Computed values

YScSbAsO₈ [#119] / r2SCAN / volume 13.0 Å³ per atom
Pb₃SiGe₄ [#25] / PBEsol / volume 28.6 Å³ per atom
zinc cyanamide (ZnCN₂) [#122] / LDA / volume 12.5 Å³ per atom; vs measured: volume = 13.16 Å³/atom (293 K, diffraction)
Ta-Ru compound Ta₂Ru [#139] / PBEsol / volume 16.2 Å³ per atom
YAuZnAl2 [I4mm] / PET-MAD-S 1.6 (machine-learned potential) / volume 19.0 Å³ per atom
Mo-W compound MoW₃ [#71] / r2SCAN / volume 15.8 Å³ per atom
In₂ZrF₆ (indium zirconium fluoride) [#164], -2.4% biaxial strain in the (0001) plane / rVV10 / volume 17.2 Å³ per atom
In₂AlGaP₃As [#8] / r²SCAN+SOC / volume 23.5 Å³ per atom
BeAu₂Br₄ (beryllium gold bromide) [#121] / HSE06 / volume 29.3 Å³ per atom
Ta2MoW3 [Cmmm] / PBEsol / volume 16.2 Å³ per atom
η-Ti₃N₂, at 5 GPa / HSE12 / volume 10.7 Å³ per atom
CaBePH [#156] / PBEsol / volume 13.1 Å³ per atom
InGaPAs [#31] / r2SCAN / volume 24.2 Å³ per atom
Cd₄SSe₃ [#31], at 6 GPa / HSE06 / volume 25.6 Å³ per atom
strontium hexafluorozirconate (SrZrF₆) [#225] / SevenNet-l3i5 (machine-learned potential) / volume 22.3 Å³ per atom
InGa₃P₃Sb [#156], +1.6% biaxial strain in the (11-20) plane / HSE06 / volume 24.3 Å³ per atom
Ru-Sn compound RuSn₂ [#140] / MACE-MPA-0 (machine-learned potential) / volume 19.8 Å³ per atom; vs measured: volume = 19.37 Å³/atom (diffraction)
chalcopyrite CdGeAs2 [I-42d], -3% uniaxial strain along [110] / MACE-MPA-0+D3(BJ) (machine-learned potential) / volume 25.2 Å³ per atom
InTi2Mo [P4/mmm] / WC / volume 17.0 Å³ per atom
Mg-Pd-In compound Mg₂PdIn [#123] / r²SCAN+rVV10 / volume 18.3 Å³ per atom
NaLa2TaO6 [R3] / r2SCAN / volume 14.1 Å³ per atom
TiFeB₂ (titanium iron boride) [#38] / PBEsol / volume 9.0 Å³ per atom
AlB3As2P2 [Fmm2] / HISS / volume 14.5 Å³ per atom
BaCaIn₂Al₂Te₈ [#89], -2% biaxial strain in the (001) plane / PET-MAD-S 1.6 (machine-learned potential) / volume 34.7 Å³ per atom
Al₅PBi₂Sb₂ [#160], +0.8% biaxial strain in the (0001) plane / PET-OMat-S (machine-learned potential) / volume 29.8 Å³ per atom
PdNb₂S₄Se₂ [#12], -1% uniaxial strain along [010] / rVV10 / volume 20.8 Å³ per atom
Mg₃Zn₄S₅Se₂ [#160] / PBEsol / volume 21.5 Å³ per atom
YSH [#187], +1.6% biaxial strain in the (11-20) plane / PBEsol / volume 14.9 Å³ per atom
Zr-Ir-Pd compound ZrIr₂Pd [#123] / PBEsol / volume 15.3 Å³ per atom
Na2Fe2OSe2 [I4/mmm] / r2SCAN / volume 17.4 Å³ per atom
MgZn₂O₃ (magnesium zinc oxide) [#156] / rSCAN / volume 11.8 Å³ per atom
Nb2Se3Te [P-6m2] / r²SCAN+rVV10 / volume 23.6 Å³ per atom